Computed values

Within DFT-PBE, SnCO₄ (P2) (remark: doubtful: it includes the strain energy of another functional's geometry) is found to have an energy of formation of -1.14 eV/atom. Within DFT-PBEsol, Al₃PAsSb (Cm) is found to have an energy of formation of -0.34 eV/atom. AuSbF₄ (Cmmm) was studied in rev-vdW-DF2, where its energy of formation equals -1.48 eV/atom. Within SevenNet-l3i5 (machine-learned potential), Pd3Pt2NiSi3 (Pm) is found to have an energy of formation of -0.69 eV/atom. Pt₆Si₂Ge (P6̄) was studied in DFT-PBE (remark: doubtful: it includes the strain energy of another functional's geometry), where its energy of formation equals -0.52 eV/atom. As measured, CoTi (Pm-3m) has a formation enthalpy of -82.6 kJ/mol (298 K, direct synthesis calorimetry). CoTi (Pm-3m) was studied in DFT-PBEsol, where its energy of formation equals -0.41 eV/atom. InAgAsCl (I2₁2₁2₁) was studied in PW91 (remark: doubtful: it includes the strain energy of another functional's geometry), where its energy of formation equals -0.31 eV/atom. Within MACE-MPA-0 (machine-learned potential), Rb3TaNb2O9 (Cm) (remark: doubtful) is found to have an energy of formation of -2.59 eV/atom. MgSr₂BaGe₂O₈ (P3̄m1) was studied in PW91 (remark: doubtful: it includes the strain energy of another functional's geometry), where its energy of formation equals -2.48 eV/atom. Al₃YO₆ (R3) was studied in SevenNet-0 (machine-learned potential), where its energy of formation equals -3.10 eV/atom. Within DFT-r2SCAN, ordered In₀.₆Ga₀.₄Sb₀.₈As₀.₂ (R3m) (remark: doubtful: it includes the strain energy of another functional's geometry) is found to have an energy of formation of -0.21 eV/atom. ordered Mg₀.₅Cd₀.₅S₀.₅Se₀.₅ (Pmm2) was studied in DFT (LDA), where its energy of formation equals -0.94 eV/atom. Within DFT (LDA), lead hafnium oxide (PbHfO₃) (P4mm) is found to have an energy of formation of -2.92 eV/atom. Within DFT-PBE, grattarolaite (Fe₃PO₇) is found to have an energy of formation of -1.48 eV/atom. In experiments on Ta2O5 (β), the formation enthalpy is -489 kcal/mol (powder, 298.15 K, combustion bomb calorimetry). ditantalum pentoxide (Ta₂O₅) (Pmmn) was studied in DFT-PBE, where its energy of formation equals -2.84 eV/atom. Zn₁₅Cd₈Gd₆ (Fm3̄m) was studied in PBE+U, where its energy of formation equals -0.20 eV/atom.